Bi4AsTe4Cl (space group C2/m), isolated sheet, 1 layer
functional: PBE+D3
VBM depth below vacuum: 4.85 eV

ordered Cd0.5Zn0.5O(11-20) surface (space group P3m1), 5.2 Å film
functional: PBE+D4
VBM depth below vacuum: 5.82 eV

rutile TiO2(001) surface, 8.9 Å film
functional: DFT (PBE)
VBM depth below vacuum: 6.39 eV
experimental value: ionisation energy = 7.57 eV (single crystal, (001) face, UPS work function plus XPS valence-band edge)

Na3HF2 (space group C2/m), (100) surface, 10.0 Å film
functional: HSE06@PBE
VBM depth below vacuum: 5.32 eV

Rb2PdC2 (space group P-3m1), (11-20) surface, 8.0 Å film
functional: r2SCAN meta-GGA
VBM depth below vacuum: 2.63 eV

TaVO5(010) surface (space group P2_1/m), 9.3 Å film
functional: PBE+U
VBM depth below vacuum: 6.08 eV

ordered SnS1.75Se0.25 (space group Cm), isolated sheet, 1 layer
functional: r2SCAN+rVV10
remark: doubtful
VBM depth below vacuum: 6.69 eV

ordered MoS0.5Se1.5 (space group C2/m), isolated sheet, 2 layers
functional: PBE+D3(BJ)
VBM depth below vacuum: 4.84 eV

Al2GeSiO7 (space group Cm), (010) surface, 7.8 Å film
functional: WC
VBM depth below vacuum: 7.35 eV

InGaPAs(100) surface (space group Pmn2_1), 6.2 Å film
functional: HSE06@PBE
VBM depth below vacuum: 5.55 eV

Si3GeC2O4 (space group C2), sheet, 2 layers
functional: DFT-LDA
remark: doubtful
VBM depth below vacuum: 6.25 eV

Bi3SbTe6 (space group Pm), isolated sheet, 2 layers
functional: DFT-LDA
VBM depth below vacuum: 5.15 eV

NaCl-type SnSe(001) surface, 8.9 Å film
functional: HSE06 hybrid DFT
VBM depth below vacuum: 4.17 eV
experimental value: SnSe (orthorhombic (GeS-type, Pnma)): ionisation energy = 4.92 eV ((100) face, XPS secondary cut-off)

zinc-blende InP (space group F-43m), (110) surface, 10.4 Å film
functional: DFT (PBEsol)
VBM depth below vacuum: 5.18 eV
experimental value: ionisation energy = 5.85 eV ((110) face, photoemission)

Si(001) surface, 4.1 Å film, hydrogen-capped
functional: DFT (PBE)
VBM depth below vacuum: 5.57 eV

ordered GaTe0.5S0.5, isolated sheet
functional: HSE06 hybrid DFT
remark: doubtful
VBM depth below vacuum: 5.64 eV

rock-salt CdO(001) surface, 9.4 Å film
functional: r2SCAN+rVV10
VBM depth below vacuum: 5.00 eV

Mo4SeS3Te4, isolated sheet
functional: DFT (PBEsol)
remark: doubtful
VBM depth below vacuum: 5.81 eV

Al2InGa3Sb6(10-10) surface (space group P31m), 19.7 Å film
functional: r2SCAN meta-GGA
VBM depth below vacuum: 4.80 eV

Cd2ZnCl6 (space group C2/m), isolated sheet, 2 layers
functional: PBE+D3(BJ)
VBM depth below vacuum: 7.90 eV

Sr2PdO3, (001) slab, about 13 Å thick, with Ba for the outermost Sr
functional: DFT (PBEsol)
VBM depth below vacuum: 2.14 eV

BN (space group P-6m2), isolated sheet, 3 layers
functional: HSE06@PBE
VBM depth below vacuum: 6.61 eV

PdSeS(010) surface (space group P2_12_12_1), 8.6 Å film
functional: DFT (PBEsol)
VBM depth below vacuum: 4.84 eV

AgP2SbSe6 (space group C2), isolated sheet, 1 layer
functional: HSE06@PBE
VBM depth below vacuum: 5.96 eV